First-principles data

Within HISS, MgZn₃S₄ (space group P4̄3m) is found to have a calculated band gap of 4.13 eV. Experiment gives Zn0.75Mg0.25S (alloy, P63mc) a band gap of 3.95 eV (film, 300 K, optical transmission).
Within PBEsol, Sr2HgSn (space group Fm-3m) is found to have a calculated band gap of 0.22 eV.
Within r²SCAN, Ba₃Sr₃Pb₂SbGe₃ (space group C2) (+1% biaxial strain parallel to (010)) is found to have a calculated band gap of 0.00 eV.
V₁₂GeAs₃ (space group Fm3̄) was studied in PBEsol, where its calculated band gap equals 0.00 eV.
BaIrGeO₆ (space group P312) (+1% biaxial strain parallel to (0001)) was studied in HSE06 (remark: doubtful), where its calculated band gap equals 1.05 eV.
Within HSE06, BaSrPd₂Rh₄In₈ (space group P2/m) is found to have a calculated band gap of 0.00 eV.
InGa₄P₂As₃ (space group Imm2) ((001) in-plane biaxial strain of -4.5%, no out-of-plane cell relaxation) was studied in PBEsol, where its calculated band gap equals 0.87 eV.
RhCuAl₄ (space group C2/m) was studied in HSE06, where its calculated band gap equals 0.00 eV.
Ca₂ZnSO₆ (space group R3̄) was studied in HSE06, where its calculated band gap equals 3.96 eV.
Within LAK, RbY₂TlSe₄ (space group P6̄m2) ((112̄0) in-plane biaxial strain of +2%, no out-of-plane cell relaxation) is found to have a calculated band gap of 2.34 eV.
AgInSb (space group I4mm) was studied in HSE06, where its calculated band gap equals 0.00 eV.
Within LDA, LiBiS (space group P2₁/m) is found to have a calculated band gap of 0.00 eV.
Within HSE06, Hf₂ZrTiO₈ (space group C2/m) is found to have a calculated band gap of 4.18 eV.
Within r²SCAN0, MgZnC (space group F4̄3m) is found to have a calculated band gap of 2.31 eV.
Pd3TeSSe4 (space group P3m1) (+1.5% biaxial strain in the (0001) plane) was studied in HSE06+D3(BJ), where its calculated band gap equals 0.00 eV.
Sn2BiScSe2S3 (space group Cm) (+3.6% biaxial strain in the (001) plane) was studied in HSE06, where its calculated band gap equals 1.05 eV.
Within r²SCAN+SOC, Au₂Ag₂In (space group C2/c) is found to have a calculated band gap of 0.00 eV.
Within vdW-DF3-opt1, C4H12F4O2Te2Sn2 (space group P-1) is found to have a calculated band gap of 3.03 eV.
Within r²SCAN+D3(BJ), CCl₃F₃Ge (space group C2/m) is found to have a calculated band gap of 5.23 eV.
MgBi2O4 (space group C2/m) was studied in HSE06, where its calculated band gap equals 2.82 eV.
Within HSE06, BaCaAu₂As₂ (space group P3̄m1) is found to have a calculated band gap of 0.00 eV.
Within HSE06, CuIr₇ (space group Fm3̄m) ((001) in-plane biaxial strain of -3%, no out-of-plane cell relaxation) is found to have a calculated band gap of 0.00 eV.
Within evGW0@r²SCAN, Sc₂In₂N₃F₃ (space group C2) is found to have a calculated band gap of 3.09 eV.
Ir₃Pb₇ (space group Im3̄m) was studied in PBEsol, where its calculated band gap equals 0.00 eV.